DFT results

| Compound | Space group | System | Method | Remark | Result | lab value |
|---|---|---|---|---|---|---|
| Cd2SSe | P4/nmm, No. 129 | - | DFT-LDA | doubtful: it includes the strain energy of another functional's geometry | formation enthalpy -0.50 eV/atom | - |
| BLaNNi | P4/nmm, No. 129 | +1.5% biaxial strain in the (100) plane | DFT (r2SCAN) | - | DOS near E_F (about ±0.2 eV) 0.437 states/eV per atom | - |
| CdTe | - | +2% biaxial strain in the (111) plane | DFT (r2SCAN) | - | softest optical mode frequency at q = 0 (negative if unstable) 129.8 cm-1 | - |
| Mo2S3Se | - | nanosheet, +2.4% uniaxial strain along a shortest lattice vector | DFT (PBEsol) | - | E_strain 6.006 meV atom⁻¹; uniaxial membrane stress (negative in compression) 2.785 N/m | - |
| La2O3 | P6/mmm | started as P-62m | HSE06@PBE | - | calculated E_gap 3.07 eV | La2O3 (P-3m1): band gap = 5.4 eV |
| Cl3Fe2P3Sb2 | Pmm2, No. 25 | - | DFT (PBEsol) | - | unit cell dimension a 3.333 Å; b-axis length 8.751 Å; c-axis lattice parameter 6.744 Å; theoretical density 4.681 g/cm^3; mean nearest-neighbour distance 2.317 Å | - |
| θ-NTa | - | - | DFT (PBEsol) | - | unit cell dimension a 2.926 Å; c-axis lattice parameter 2.873 Å; theoretical density 15.19 g/cm^3; mean nearest-neighbour distance 2.218 Å; minimum first-shell distance around N 2.218 Å; maximum first-shell bond length around nitrogen 2.218 Å | a = 2.936, c = 2.886 Å (WC type); NTa (phase not stated): density = 13800 kg/m³ |
| C5Si4Sn | R3m, No. 160 | - | DFT-LDA | - | hole effective mass (harmonic mean over directions) 0.610 m₀ | - |
| rutile O2Ti | - | at 6 GPa | CHGNet 0.3.0 (machine-learned potential) | - | cell volume per atom 10.4 Å³/atom | O2Ti (P42/mnm) at ambient pressure: volume = 10.41 Å³/atom (diffraction) |
| Nb2WMo2 | I4/mmm | -3% uniaxial strain along [100] | DFT (PBE) | - | c-axis lattice parameter 16.32 Å; theoretical density 11.35 g/cm^3; mean nearest-neighbour distance 2.757 Å; minimum first-shell distance around Nb 2.770 Å; maximum first-shell bond length around niobium 3.367 Å; average Poisson strain 0.808 % | - |
| Hg2MgO4Zn | Pmmm, No. 47 | - | DFT (PBE) | - | DOS near E_F (about ±0.2 eV) 0.154 states/eV per atom | - |
| MgO2Zn | P3m1, No. 156 | - | DFT (PBEsol) | - | calculated minimum direct band gap 1.580 eV | MgO2Zn (alloy, P63mc): band gap = 4.5 eV (film) |
| Al5As4P | R3m, No. 160 | +0.5% biaxial strain in the (0001) plane | PET-OMat-S (machine-learned potential) | - | E_strain 0.565 meV atom⁻¹; mean in-plane stress (negative in compression) 0.781 GPa | - |
| quartz (O2Si) | P3_221, No. 154 | - | DFT (PBEsol) | - | Voigt–Reuss–Hill shear modulus 39.49 GPa; aggregate Young's modulus Y (VRH) 82.03 GPa; C11 75.02 GPa; C12 2.97 GPa; C13 5.82 GPa | shear modulus = 44.1 GPa (single crystal, Hill average of measured single-crystal constants), Young's modulus = 76 GPa (quartz, single crystal, whisker, tensile along whisker axis), C11 = 86.05 GPa (α-quartz, single crystal, 298 K, constant electric field), C12 = 7 GPa (α quartz, single crystal, constant electric field), C13 = 11.91 GPa (alpha quartz, single crystal) |
| ZrTa3C4 | Pmmm | - | PET-OMat-S (machine-learned potential) | - | formation enthalpy -0.73 eV/atom | - |
| InNi4Si12Tb7 | P4/m, No. 83 | - | DFT (PBE) | - | cell volume per atom 17.6 Å³/atom | - |